Computed values

[r²SCAN+rVV10] WVSi₄ in P4/mmm, tetragonal: volume = 12.9 Å³ per atom
[rev-vdW-DF2] TaNbW₂Se₈ in Pmm2, orthorhombic, (010) in-plane biaxial strain of +0.8%: density of states within about 0.4 eV of the Fermi level = 0.378 states/eV per atom, energy relative to the unstrained cell = 1.627 meV/atom, mean in-plane stress, positive in tension = 1.635 GPa
[PBEsol] HfSiSe in P4/nmm, tetragonal: volume = 17.5 Å³ per atom [lab value: volume = 18.27 Å³/atom (diffraction)]
[PBEsol] β-cristobalite SiO₂ in Fd3̄m, cubic, +3.6% uniaxial deformation along [001], cell otherwise fixed (remark: doubtful): hole mass (harmonic mean over directions) = 1.401 m_e
[PBE] AlCu in P63/mmc, on the lattice of SnCu (remark: doubtful): Drude plasma energy (along c) = 8.050 eV
[PBEsol] Cu₂CdZrSe₄ in I4̄2m, tetragonal (remark: doubtful): mean electron effective mass = 0.74 electron masses
[PBE] B2 CoFe in Pm-3m (remark: without LO-TO splitting): highest zone-center phonon frequency = 240 cm⁻¹
[PBEsol] wurtzite BeTe in P6₃mc, hexagonal: lattice constant a = 3.950 Å, lattice constant c = 6.523 Å, density = 5.148 g/cm³, mean distance to the nearest neighbour = 2.425 Å, shortest distance from Be to another atom = 2.425 Å [lab value: BeTe (zincblende, F-43m): density = 5.09 g/cm³ (calculated density)]
[r²SCAN] CdZnTe₂ in P4̄m2, tetragonal: hole mass (harmonic mean over directions) = 0.216 m_e
[PBEsol] CuS in F4̄3m, cubic: volume = 17.0 Å³ per atom [lab value: CuS (P63/mmc): volume = 17.01 Å³/atom (diffraction)]
[optB88-vdW] CaCu5-type YCu₅, (0001) in-plane biaxial strain of -0.5% (remark: doubtful: the average over energy may be far from the value at the Fermi level itself, and can even change the other way): density of states within about 0.2 eV of the Fermi level = 0.525 states/eV per atom
[SevenNet-0 (machine-learned potential)] BaLaAlO₄ in I4mm, tetragonal: shear modulus (Hill average) = 57.99 GPa, Young's modulus (Hill average) = 150.0 GPa, elastic constant C11 = 199.2 GPa, elastic constant C12 = 90.55 GPa, elastic constant C13 = 89.44 GPa, elastic constant C33 = 158.4 GPa
[PBE] Ta₄AlC₃ MAX phase, (0001) in-plane biaxial strain of -1.2%: density of states within about 0.4 eV of the Fermi level = 0.301 states/eV per atom
[r²SCAN] fluorite-type NiSi₂, under uniaxial strain of -1.5% in the [110] direction: calculated band gap = 0.00 eV
[HSE06] Zr₂S₂SeTe, atomically thin sheet (remark: doubtful): electron affinity = 5.24 eV
[PET-OMAD-S (machine-learned potential)] In2Ga2PSbAs2 in C2: formation energy = -0.21 eV per atom
[PBEsol] Lu2InGaO6 in P-3m1: volume = 13.4 Å³ per atom
[r²SCAN] Ni2CuSn in F-43m: lattice constant a = 5.933 Å, density = 9.531 g/cm³, mean distance to the nearest neighbour = 2.569 Å, shortest distance from Ni to its first shell of neighbours = 2.569 Å, longest distance from Ni to its first shell of neighbours = 2.569 Å
[LDA] AlB₂N₃ in P6₃mc, hexagonal, (0001) in-plane biaxial strain of +1%: lattice constant a = 2.752 Å, lattice constant c = 13.51 Å, density = 3.397 g/cm³, mean distance to the nearest neighbour = 1.591 Å, shortest distance from B to its first shell of neighbours = 1.511 Å, longest distance from B to its first shell of neighbours = 1.675 Å
[PBE] Ni₃Zn₃In₂ in Pmm2, orthorhombic: density of states within about 0.2 eV of the Fermi level = 0.527 states/eV per atom
[r²SCAN] SiSn in R3̄m, rhombohedral (remark: doubtful): mean Fermi velocity = 4.661 10⁵ m/s
[PBEsol] AlCoPtNi in Pmmm: calculated band gap = 0.00 eV
[PET-MAD-S 1.6 (machine-learned potential)] Y4Al4Ge3Si in Amm2, +3% biaxial strain in the (001) plane, other dimensions held: energy relative to the unstrained cell = 21.34 meV/atom, mean in-plane stress, positive in tension = 5.302 GPa
[LDA] YGa₂N₃ in P3̄m1, trigonal: lowest optical phonon at the zone centre (negative if imaginary) = -127.1 cm⁻¹